r2SCAN gives ErVO4 (erbium vanadium oxide) (I41/a) a ΔHf of -3.3 eV/atom.

r2SCAN+D3(BJ) gives HfSnPtSe6 (Cm) an average volume per atom of 24 Å³/atom.

SCAN gives Au3PSe4 (I-42m) (remark: doubtful: it includes the strain energy of another functional's geometry) a ΔHf of 0.1 eV/atom.

HSE06 predicts that LiSn2I5 (lithium tin iodide) (C2) (under uniaxial strain of +1% in the [100] direction) has a calculated E_gap of 1.7 eV.

rVV10 gives La2SeF2Cl2 (R-3m) (under uniaxial strain of -2.4% in the [1-100] direction) a lowest ω_opt(Γ) (< 0 if imaginary) of 53.77 1/cm.

PET-OMat-S (machine-learned potential) gives Al6PSb5 (Pmm2) a B0 of 52 GPa.

evGW0@PBEsol gives Sc2InN3 (scandium indium nitride) (P-3m1) (under 2 GPa pressure) a calculated E_gap of 2.3 eV.

vdW-DF2 gives the Hf-Ti-Mo-Pt compound HfTi3Mo2Pt2 (I4mm) ((110) biaxial strain, ε = -1.2%) an average volume per atom of 17 Å³/atom.

SevenNet-0 (machine-learned potential) gives NaKTe (sodium potassium telluride) (F-43m) an average volume per atom of 40 Å³/atom. Experiment gives NaKTe (Pnma) a volume of 33.78 Å³/atom (diffraction).

PET-OMat-S (machine-learned potential) predicts that the Ta-Hf-Mo-Rh compound TaHfMoRh (P4mm) has an average volume per atom of 17 Å³/atom.

r2SCAN gives Lu3N2 (P-3m1) (on the lattice of Sc3N2) a bulk resistivity at room temperature of 17 micro-ohm cm.

HSE12s gives Zr6C2N (P-31m) a calculated E_gap of 0.0 eV.

r2SCAN gives fluorite-type Sn2Pt (Fm-3m) ((110) biaxial strain, ε = -1.2%) (remark: without LO-TO splitting) a highest Γ-point phonon frequency of 149 1/cm.

PBEsol predicts that BSiSbN4 (R3) has a hole effective mass (harmonic mean over directions) of 1.500 m₀.

TM gives In4PBiSb2 (Amm2) a ΔHf of 0.0 eV/atom.

PET-MAD-S 1.6 (machine-learned potential) gives Mg2STe (P3m1) a lowest ω_opt(Γ) (< 0 if imaginary) of 26.79 1/cm.